Calculated properties

Rb2Hg2Te2S (C2/m); r²SCAN+rVV10 shifted to the HSE06 gap; refractive index along the b axis at 589 nm: 2.71; refractive index along c* at a wavelength of 589 nm: 2.83; refractive index along the a axis at 589 nm: 3.25
CaMnAmTiO6 (Pc); r²SCAN+U; principal EFG component Vzz at the Ca site: 2.53 ×10²¹ V/m²; η of the EFG at Ca: 0.89; magnitude of CQ(Ca): 2.49 MHz; highest-frequency Ca NQR line: 0.488 MHz; principal EFG component Vzz at the Mn site: 5.13 ×10²¹ V/m²; η of the EFG at Mn: 0.73
SmFeGe₂O₇ (P2₁/c); r²SCAN+U (remark: 4f levels left out); calculated min. direct gap: 2.94 eV
Nb3Si(PO4)6 (R3); r2SCAN meta-GGA; n(O 2p) per atom summed over filled states: 4.8; VBM-referenced center of mass of the occupied O 2p partial DOS: -6.25 eV
Ni2NbBO6 (Pnma); r²SCAN+U; energy offset ΔE to the next same-spin valence band: 0.00 eV
VCoPt (Cmcm); r2SCAN meta-GGA; electronic density of states N(EF) with SO coupling: 0.90 per eV per atom; spin-orbit-corrected cohesive energy E_coh: 5.14 eV atom⁻¹
Ba₂VO₄ (I4/mmm); r²SCAN+U; mean Bader charge on barium atoms: 1.54 e; mean Bader charge on vanadium atoms: 2.18 e; mean Bader charge on oxygen atoms: -1.32 e
Ba₂ZrTe₂S₂ (I4/mmm); r²SCAN+rVV10; K/μ: 1.88; longitudinal sound velocity: 4.10 km s⁻¹; transverse elastic wave velocity vt: 2.29 km s⁻¹; average sound velocity: 2.55 km s⁻¹; Debye temperature: 240 K; minimum lattice contribution to the thermal conductivity: 0.48 W/(m K)
Mn₃Cr₂Sb(PO₄)₆ (P1); r²SCAN+U; electron density-of-states effective mass: 5.4 mₑ; conduction band effective density of states Nc at 300 K: 3.2e+20 cm⁻³; splitting between the lowest CB and the next like-spin CB: 0.11 eV; hole mass: 10 mₑ; valence band DOS mass: 8.5 mₑ; valence band effective density of states Nv at 300 K: 6.2e+20 cm⁻³
Mg6InSn12 (R-3); r2SCAN meta-GGA; density of electronic states at εF: 0.46 per eV per atom
Li₃ScBr₄Cl₂ (C2); r²SCAN+SOC; valence-band spin splitting: 0.00 meV; spin-splitting parameter α of the valence band: 0.05 eV Å; spin-splitting energy ΔE (CB): 0.00 meV
Ir2ZrIn (Pmmm); r2SCAN meta-GGA; CIELAB lightness L*: 76; color coordinate a*: 0.00; CIELAB b* (+ yellow, − blue): -2; C* value in CIELAB color space: 2
Ca₃Pd₄ (R3̄); r2SCAN meta-GGA; unscreened plasma frequency: 3.65 eV; rms Fermi velocity ⟨v_F²⟩^(1/2): 5.08 ×10⁵ m/s; product of resistivity and mean free path: 19.8 ×10⁻¹⁶ Ω m²; smallest principal plasma frequency: 3.54 eV; ħω_p (max): 3.70 eV; resistivity scaling figure of merit ρλ for the best axis: 19.3 ×10⁻¹⁶ Ω m²
Sr₂CmOsO₆ (P2₁/c); r2SCAN meta-GGA; local magnetic moment on Cm: 6.23 μ_B; m(Os): -1.36 μ_B
C₁₄H₂₀O₆ (P1̄); r²SCAN+rVV10; electron density-of-states effective mass: 13 mₑ; conduction band effective density of states Nc at 300 K: 1.2e+21 cm⁻³; energy distance from the lowest conduction band to the next: 0.35 eV; hole mass: 4.2 mₑ; valence band DOS mass: 5.2 mₑ; valence band effective density of states Nv at 300 K: 3e+20 cm⁻³
KYSeS (R3m); r²SCAN+rVV10; calculated energy band gap: 2.38 eV
RhPd₂Sb₄ (C2/m); r2SCAN meta-GGA; 11 component of the elastic stiffness tensor in Voigt notation: 190 GPa; 12 component of the elastic stiffness tensor in Voigt notation: 70.0 GPa; 13 component of the elastic stiffness tensor in Voigt notation: 59.7 GPa; 22 component of the elastic stiffness tensor in Voigt notation: 157 GPa; 23 component of the elastic stiffness tensor in Voigt notation: 88.0 GPa; 33 component of the elastic stiffness tensor in Voigt notation: 164 GPa
MgNi2In4 (R-3m); r2SCAN meta-GGA; ε2^inter(3 eV): 12; ε2^inter(5 eV): 4.9
Rb₃Tl₃CdBr₈ (R3̄m); r²SCAN+rVV10; electron density-of-states effective mass: 0.88 mₑ; conduction band effective density of states Nc at 300 K: 2.1e+19 cm⁻³; energy distance from the lowest conduction band to the next: 0.45 eV; hole mass: 1.8 mₑ; valence band DOS mass: 5.6 mₑ; valence band effective density of states Nv at 300 K: 3.3e+20 cm⁻³
CuAl₂ (I4/mmm); r2SCAN meta-GGA; principal EFG component Vzz at the Cu site: 0.53 ×10²¹ V/m²; η of the EFG at Cu: 0.00; magnitude of CQ(Cu): 2.80 MHz; highest-frequency Cu NQR line: 1.40 MHz; principal EFG component Vzz at the Al site: 0.25 ×10²¹ V/m²; η of the EFG at Al: 0.00 [measured: CuAl2 (I4/mcm): field gradient asymmetry = 0.413 (for Al, at room temperature, by nuclear magnetic resonance, on a polycrystal)]
TaNbO₅ (Cc); r2SCAN meta-GGA; bulk modulus −V(∂P/∂V): 96.4 GPa
La₅Cu₄As₄O₄Cl₂ (I4/mmm); r2SCAN meta-GGA; unscreened free-carrier plasma energy ħω_p: 2.07 eV; smallest principal Drude plasma energy ħω_p: 0.01 eV; lowest bulk plasmon energy: 1.06 eV; width of the transparency window above the plasmon: 0.00 eV; opaque-surface solar absorptance α_sol: 64 %; daylight transmission at 10 nm thickness: 36 %
RbCdBrCl₂ (P4/mmm); r²SCAN+rVV10; electron density-of-states effective mass: 0.25 mₑ; conduction band effective density of states Nc at 300 K: 3.1e+18 cm⁻³; energy distance from the lowest conduction band to the next: 3.33 eV; hole mass: 0.74 mₑ; valence band DOS mass: 1.3 mₑ; valence band effective density of states Nv at 300 K: 3.8e+19 cm⁻³
YScO2Se (P21/m); r2SCAN meta-GGA; hole mass along the b-axis: 0.31 mₑ; valence-band hole effective mass at an angle of 17° to the reciprocal axis c*: 2.0 mₑ; hole effective mass at 17 degrees from the crystallographic a direction: 11 mₑ